Computed values

Stillinger-Weber (force field) predicts that CdS (cadmium(II) sulfide) in P6_3mc has an atomic volume of 24.8 Å^3/atom. As measured, CdS (F-43m) has a volume of 24.81 Å³/atom (diffraction).